DFT results

bct elemental silicon (I4/mmm, tetragonal), +0.75% [001] uniaxial strain / PBEsol on HSE06 bands + spin-orbit coupling (remark: doubtful) / electron mobility (directional average, 300 K): 1198 cm2/V·s / electron mobility μ_e in the loading direction at room temperature: 890.2 cm2/V·s / mean transverse electron mobility (⊥ to the loading axis, 300 K): 1352 cm2/V·s / hole mobility μ_h at room temperature (averaged over directions): 833.4 cm2/V·s / hole mobility along the stress direction at room temperature: 553.6 cm2/V·s / μ_p (⊥ stress, avg., 300 K): 973.2 cm2/V·s; vs lab value: unstrained Si (Fd-3m): hole mobility = 500 cm²/(V s) (295 K, drift mobility); unstrained Si (diamond cubic, Fd-3m): electron mobility = 1450 cm²/(V s) (approximate)